Computed values

At the revTPSS level, monazite CePO₄ shows a spin moment of Ce of 0.94 μB.
According to HSE06+D3, half-Heusler LiZnP has a lattice constant a of 5.617 Å. Experimentally, it has a = 5.756 Å (powder).
According to LDA, orthorhombic PbB₄O₇ (space group Pmn2₁) has a lattice constant a of 10.744 Å, a lattice constant b of 4.410 Å and a lattice constant c of 4.200 Å. In experiments on it, a = 10.86, b = 4.463, c = 4.251 Å (293 K, diffraction, on the paper's own axes).
At the SCAN level, rock-salt CaTe (space group Fm-3m) shows a formation energy of -1.84 eV per atom. In experiments on it, the formation enthalpy is -1.366 eV/atom (B1, 298.15 K).
At the r2SCAN0 level, CdI2-type VCl₂ (space group P-3m1) shows a calculated band gap of 5.94 eV.
At the rev-vdW-DF2 level, cubic CsSnCl₃ (space group Pm-3m) shows a volume of 34.2 Å³ per atom. When it is measured, the volume is 33.35 Å³/atom (diffraction).
According to optB86b-vdW, CaCu5-type LaNi₅ (space group P6/mmm) has a formation energy of -0.29 eV per atom. Experiment gives it a formation enthalpy of -161.4 kJ/mol (298 K, Al solution calorimetry).
At the rev-vdW-DF2 level, La2S3 (space group Pnma) shows a formation energy of -2.32 eV per atom. In the lab, La2S3 (Pnma) shows a formation enthalpy of -1184 kJ/mol.
According to PBEsol+U, jamesonite (Pb₄FeSb₆S₁₄) (at the r2SCAN+rVV10 geometry) (remark: on the structure from r²SCAN+rVV10, of the electrons alone, at long wavelengths) has a refractive index of 3.58 and a birefringence of 0.446.
At the BEEF-vdW level, CsSbSe2 (space group P21/c) shows a formation energy of -0.76 eV per atom.
According to HSE06+D3, ZrO2 (space group P42/nmc) has a lattice constant a of 3.564 Å and a lattice constant c of 5.133 Å. In the lab, it shows a = 3.596, c = 5.177 Å (diffraction).
At the HSE06+D3 level, cubic Ni₂TiAl (space group Fm-3m) shows a volume of 11.9 Å³ per atom.
At the SCAN level, triclinic AgBiP₂S₆ (space group P-1) shows a volume of 22.8 Å³ per atom. Measurements on it find a volume of 21.67 Å³/atom (293 K, diffraction).
At the vdW-DF2 level, hexagonal AlTi₄N₃ (space group P6₃/mmc) shows a volume of 11.9 Å³ per atom. Experimentally, it has a volume of 11.33 Å³/atom (diffraction).
According to LAK, AlB2-type MgB₂ (space group P6/mmm) has a volume of 9.5 Å³ per atom. Experiment gives MgB2 (P6/mmm) a volume of 9.68 Å³/atom (diffraction).
According to optB86b-vdW, cubic KTaO₃ (space group Pm-3m) has a lattice constant a of 4.002 Å. In the lab, KTaO3 (Pm-3m) shows a = 3.989 Å (single crystal).
According to PBEsol, defect chalcopyrite ZnGa₂S₄ has a volume of 20.4 Å³ per atom.
At the HSE06+D3 level, antifluorite Be₂C shows an elastic constant C33 of 643 GPa, an elastic constant C44 of 244 GPa and an elastic constant C66 of 244 GPa.
At the BEEF-vdW level, triclinic K₂Mn(SO₄)₂·2H₂O (space group P-1) shows a calculated least direct gap of 3.09 eV.
According to r2SCAN+rVV10, trigonal Ca(OH)₂ (space group P-3m1) has a cohesive energy of 4.57 eV per atom. Experimentally, it has a cohesive energy of 2097.9 kJ/mol (298 K, standard enthalpy of atomisation).
According to rev-vdW-DF2, Reuss's bound, as under hydrostatic pressure, YAB (YAl3(BO3)4) (space group R32) has a bulk modulus of 184 GPa.
At the BLYP level, tetragonal CsO2 (space group I4/mmm) shows a lattice constant a of 4.556 Å and a lattice constant c of 7.491 Å. In the lab, it shows a = 4.477, c = 7.35 Å (293 K, diffraction).
At the r2SCAN+rVV10 level, face-centered cubic Ag shows an isotropic shear modulus of 32.5 GPa, an isotropic Young's modulus of 88.9 GPa, an isotropic Poisson's ratio of 0.369, an elastic constant C11 of 136 GPa, an elastic constant C12 of 102 GPa and an elastic constant C13 of 102 GPa. Measurements on it find a shear modulus of 30 GPa (bulk), a Young's modulus of 76 GPa (fcc, 293 K), a Poisson's ratio of 0.37 (fcc, 298 K), a C11 of 122 GPa (cubic, 298 K) and a C12 of 97.3 GPa (0 K, adiabatic).
According to PBE0, 211 MAX phase Ta₂AlC (remark: the same as without the splitting, since it is a metal in PBE0) has a highest phonon at Γ with LO-TO splitting of 695 cm⁻¹.
At the PBE level, rock-salt CaO shows a lattice constant a of 4.831 Å. Experimentally, it has a = 4.811 Å.
According to OFR2, rock-salt CrN (space group Fm-3m) has a formation energy of -0.76 eV per atom. In the lab, it shows a formation enthalpy of -123 kJ/mol (298 K).
According to r2SCAN+D3, vacancy-ordered double perovskite Rb2SnBr6 (space group Fm-3m) has a lattice constant a of 10.628 Å. In the lab, it shows a = 10.6 Å (J1_1 (K2PtCl6 type), diffraction).
According to r²SCAN, SmScO3 (space group Pnma) has an elastic constant C33 of 298 GPa, an elastic constant C44 of 88.4 GPa and an elastic constant C66 of 108 GPa.
According to PBE, tetragonal CsInCl₃ (space group I4/m) has a volume of 34.0 Å³ per atom.
At the BEEF-vdW level, monoclinic As₂Te₃ shows an isotropic shear modulus of 11.7 GPa, an isotropic Young's modulus of 28.4 GPa, an isotropic Poisson's ratio of 0.212, an elastic constant C11 of 22.2 GPa, an elastic constant C12 of 5.0 GPa and an elastic constant C13 of 3.7 GPa.
At the PBE+D3 level, orthorhombic CaNb₂O₆ (space group Pbcn) shows a volume of 12.6 Å³ per atom. In experiments on it, the volume is 12.41 Å³/atom (diffraction).
At the BLYP level, rock-salt YbSe shows a lattice constant a of 5.998 Å. When YbSe (Fm-3m) is measured, a = 5.66 Å (diffraction).